Simulation summary

Task: estimate the r2SCAN result for NaLaYAg [P4mm] (remark: doubtful).
Answer: phonon-induced electrical resistivity parallel to the basal plane at room temperature 190.8 μΩ·cm, c-axis electron-phonon resistivity at room temperature 337.4 μΩ·cm, electron-phonon coupling strength λ 2.235 and electron mean free path (EMFP) at room temperature 1.281 nm

Task: estimate the r2SCAN result for AuNiSn [No. 129].
Answer: phonon-induced electrical resistivity parallel to the basal plane at room temperature 16.05 μΩ·cm, c-axis electron-phonon resistivity at room temperature 16.11 μΩ·cm, electron-phonon coupling strength λ 0.438 and electron mean free path (EMFP) at room temperature 6.398 nm

Task: estimate the r2SCAN result for Pd (+1.6% [111] uniaxial strain).
Answer: phonon-induced electrical resistivity parallel to the basal plane at room temperature 9.307 μΩ·cm, c-axis electron-phonon resistivity at room temperature 9.972 μΩ·cm, electron-phonon coupling strength λ 0.391 and electron mean free path (EMFP) at room temperature 7.703 nm
When unstrained Pd (Fm-3m) is measured, the resistivity is 10.8 μΩ cm (293 K) and the resistivity is 10.54 μΩ cm (polycrystal, 293 K, handbook value).

Task: estimate the r2SCAN result for ScPd2Mg2 [P-3m1].
Answer: phonon-induced electrical resistivity parallel to the basal plane at room temperature 14.89 μΩ·cm, c-axis electron-phonon resistivity at room temperature 14.28 μΩ·cm, electron-phonon coupling strength λ 0.323 and electron mean free path (EMFP) at room temperature 8.975 nm

Q: What does r2SCAN give for Y2SiSe [R-3m] (on the lattice of Sc2SiSe)?
A: The phonon-induced electrical resistivity parallel to the basal plane at room temperature is 20.11 μΩ·cm, the c-axis electron-phonon resistivity at room temperature is 32.41 μΩ·cm, the electron-phonon coupling strength λ is 0.158 and the electron mean free path (EMFP) at room temperature is 16.59 nm.

Task: estimate the r2SCAN result for YHfP2 [No. 166].
Answer: phonon-induced electrical resistivity parallel to the basal plane at room temperature 18.56 μΩ·cm, c-axis electron-phonon resistivity at room temperature 18.86 μΩ·cm, electron-phonon coupling strength λ 0.381 and electron mean free path (EMFP) at room temperature 7.895 nm

Task: estimate the r2SCAN result for V3Mo3Ge2Si [No. 189] (at the lattice parameters of Ti3Mo3Ge2Si) (remark: doubtful).
Answer: phonon-induced electrical resistivity parallel to the basal plane at room temperature 255.3 μΩ·cm, c-axis electron-phonon resistivity at room temperature 143.6 μΩ·cm, electron-phonon coupling strength λ 0.655 and electron mean free path (EMFP) at room temperature 1.795 nm

Task: estimate the r2SCAN result for Sc3RuGa3Ge2 [No. 189].
Answer: phonon-induced electrical resistivity parallel to the basal plane at room temperature 70.80 μΩ·cm, c-axis electron-phonon resistivity at room temperature 36.16 μΩ·cm, electron-phonon coupling strength λ 0.231 and electron mean free path (EMFP) at room temperature 7.169 nm